Crystal	Space group	Case	observed	Theory	Result
Ta4Al2C5	P-3m1	start: r²SCAN	-	G0W0 from r2SCAN	G0W0 quasiparticle lifetime of electrons 2 eV above the Fermi level 10.4 fs; inelastic mean free path of electrons at 2 eV from one-shot GW 5.5 nm; inelastic lifetime τ of 2 eV holes in the G0W0 approximation 11.5 fs; G0W0 hole inelastic mean free path at 2 eV 5.3 nm; inelastic mean free path of electrons at 5 eV from one-shot GW 1.1 nm
Be5Si2N6	Pmm2	temperature: 300	-	HSE06 hybrid DFT	lattice thermal conductivity along the c axis at 300 K (BTE, HSE06) 68.79 W/m·K
BaZrTeO6	P312	temperature: 300	-	Boltzmann equation in r2SCAN	directionally averaged lattice thermal conductivity κL at 300 K from the r2SCAN phonon BTE 4.13 W/m·K; lowest directional κL at 300 K (r2SCAN) 2.80 W/m·K; ratio of the largest to the smallest principal lattice thermal conductivity at 300 K calculated with r2SCAN 1.7; mode-averaged phonon linewidth normalized by frequency at 300 K with the r2SCAN meta-GGA 1.5 %; off-diagonal share of the lattice thermal conductivity at 300 K from r2SCAN Boltzmann transport 3.62 %
Sn3W2O9	P2_1/c	-	-	the Bethe-Salpeter equation (on r2SCAN's bands)	Bethe-Salpeter binding energy Eb of the first singlet exciton 0.688 eV; first bright exciton energy above S1 29 meV; energy of the first non-dark singlet exciton relative to the lowest singlet 29 meV; total oscillator strength density of the lowest-lying bright exciton 0.60 per nm³; first bright exciton's oscillator strength in its most strongly absorbed polarisation 1.8 per nm³; exciton singlet–triplet splitting 186.9 meV
alpha-germanium(II) selenide	Pnma	-	bulk modulus 37.9 GPa	r2SCAN+D4	B0 26 GPa
NaCu3Co4O12	Im-3	(110) surface	-	r2SCAN meta-GGA	surface energy γ 1.07 J/m^2
Li2TiSe3	C2/m	-	-	HSE06 hybrid DFT	calculated E_gap 1.11 eV
beta-rhenium(IV) oxide	-	-	-	DFT-LDA	B0 322 GPa
Rb2BiSbF8	P2_1	-	-	r2SCAN meta-GGA	formation energy -2.73 eV/atom
Sr3Ti3O8	Pmmm	-	-	r2SCAN meta-GGA	volume per atom 12.8 A^3/atom
Lu4C3	I-43d	-	-	r2SCAN meta-GGA	volume per atom 15.7 A^3/atom
TiNbCN	R3m	-	-	r2SCAN meta-GGA	B0 293 GPa
Mn5Ti3Ge2O20	P2/m	-	-	r2SCAN+U	formation energy -2.29 eV/atom
ordered Hg0.5Cd0.25Zn0.25S	I-4	-	-	HSE06 hybrid DFT	calculated minimum vertical gap between the valence and conduction bands 1.45 eV
AgZn2AlSe4	I-4	-	-	HSE06+D3	volume per atom 22.9 A^3/atom
SrTa2N4	P2_1	-	-	the Bethe-Salpeter equation (on r2SCAN's bands)	Bethe-Salpeter binding energy Eb of the first singlet exciton 0.387 eV; first bright exciton energy above S1 0.000 meV; energy of the first non-dark singlet exciton relative to the lowest singlet 0.000 meV; total oscillator strength density of the lowest-lying bright exciton 0.57 per nm³; first bright exciton's oscillator strength in its most strongly absorbed polarisation 1.7 per nm³; exciton singlet–triplet splitting 78.9 meV
Rb2Cu3Se3	Cmcm	(021) surface plane	-	r2SCAN+rVV10	E_vac − EF 3.97 eV
Y4ZrRu2N	C2/c	spin-orbit: if heavy	-	r2SCAN meta-GGA	minimum over directions of the phonon-limited resistivity ρ at 300 K (r2SCAN, with SOC correction if any) 77.18 micro-ohm cm; resistivity anisotropy ρ_max/ρ_min (r2SCAN, with any spin-orbit correction) 3.10; ρph(77 K) from Ziman's formula (r2SCAN, with any SOC correction) 19.51 micro-ohm cm; (1/ρ)(dρ/dT) of the phonon-limited resistivity at 300 K in r2SCAN with any SOC correction 0.359 % per K; Drude momentum relaxation time of electrons at 300 K in r2SCAN, with any spin-orbit coupling correction included 10.8 fs; plasma frequency ωp (r²SCAN, with any spin-orbit correction) 2.00 eV
AgPd2Al5O10H2	R-3m	-	-	r2SCAN meta-GGA	volume per atom 9.4 A^3/atom
RaAu2SiS4	I222	-	-	TASK	excess of the minimum direct energy gap over Eg (DFT, TASK functional) 0.40 eV
YCuSnSe3	R3m	-	-	r2SCAN meta-GGA	formation energy -1.04 eV/atom
Hf2AlC MAX phase	-	-	-	DFT (PBEsol)	B0 144 GPa
GaGeP	P3m1	temperature: 300	-	Boltzmann equation in r2SCAN	mean phonon thermal conductivity at 300 K calculated with the r2SCAN functional 39.6 W/m·K; smallest eigenvalue of the κL tensor at 300 K (r2SCAN-BTE) 28.66 W/m·K; κL,max/κL,min at 300 K (r2SCAN, BTE) 1.57; mean fractional phonon linewidth at T = 300 K from r²SCAN Boltzmann transport calculations 0.60 %; off-diagonal share of the lattice thermal conductivity at 300 K from r2SCAN Boltzmann transport 1.00 %
BiGeTe3	R-3	-	-	r2SCAN meta-GGA	volume per atom 35.8 A^3/atom
SrRh2Si2	I4/mmm	-	-	r2SCAN, with independent particles	k_film(365 nm) 2.50; film refractive index at 365 nm 2.12
Cu3Au-type MnNi3	-	-	-	r2SCAN meta-GGA	B0 190 GPa
Ti2Nb5B	Cmcm	-	-	DFT (PBEsol)	calculated E_gap 0.00 eV
BaC3F	P-3m1	-	-	r2SCAN meta-GGA	calculated E_gap 0.00 eV
Hg2GeTe4	I-4	temperature: 600, bands: hse06, carriers: holes, doping: 19	-	perturbation theory (r2SCAN)	AMSET input high-frequency relative permittivity 13.2
ZnGa2GeN4	Pmn21	-	ZnGa2GeN4 (alloy, P63mc): band gap 3.02 eV	HSE06 hybrid DFT	calculated E_gap 3.24 eV
Dy3Er3Pb2B2	Amm2	(013) surface	-	r2SCAN meta-GGA	surface energy γ 1.00 J/m^2
Tl2PdAs2Se5	C2/c	(100) surface plane	-	r2SCAN+rVV10	ionization energy 4.67 eV